[DFT-LDA] β-SnS (Cmcm): volume = 23 Å^3/atom; vs measured: SnS (Pnma): volume = 24.31 Å³/atom (diffraction)
[vdW-DF2] NaSbO3 (Cmcm) (remark: doubtful: it includes the strain energy of another functional's geometry): E_form = -1.4 eV per atom
[r²SCAN] Zr₂SiO₃ (P6̄m2) (remark: doubtful: it includes the strain energy of another functional's geometry): E_form = -2.0 eV per atom
[GGA-PBE] Mn2GaAl2Ge (P4mm): E_form = -0.2 eV per atom
[Tersoff (force field)] SiGe (Pmma), +2.4% biaxial strain in the (100) plane: elastic strain energy = 13.53 meV atom⁻¹, mean in-plane stress (negative in compression) = 4.091 GPa
[SevenNet-0 (machine-learned potential)] NiSi (Pmmn) (remark: doubtful: it relaxed to a cell whose proportions differ from the given one's by over 8%): volume = 12 Å^3/atom; vs measured: NiSi (Pnma): volume = 12.10 Å³/atom (diffraction)
[SevenNet-l3i5 (machine-learned potential)] ScGaSnO5 (P2/m): bulk elastic modulus = 136 GPa
[HSE06@PBE] SiPCl (P1), -1.6% [001] uniaxial strain: calculated smallest direct gap = 1.508 eV
[GGA-PBEsol] Zr₂N₂O (C2/m): density = 6.286 g cm⁻³, average nearest-neighbor distance = 2.133 angstrom, unit cell dimension a = 13.56 angstrom, b lattice parameter = 3.281 angstrom, unit-cell parameter c = 8.197 angstrom, cell angle beta (conventional cell) = 100.3 degrees
[EAM (force field)] PdNiAuAg (Cm): volume = 15 Å^3/atom
[MACE-MPA-0 (machine-learned potential)] PtGe (P2₁3): volume = 17 Å^3/atom; vs measured: PtGe (Pnma): volume = 16.14 Å³/atom (diffraction)
[GGA-PBE] GaAlP₂ (P3m1), ε = +1.6% along [0001], all other strain components zero: average nearest-neighbor distance = 2.389 angstrom, shortest P–neighbor distance in the first coordination shell = 2.386 angstrom, longest center-to-vertex distance in the P coordination polyhedron = 2.418 angstrom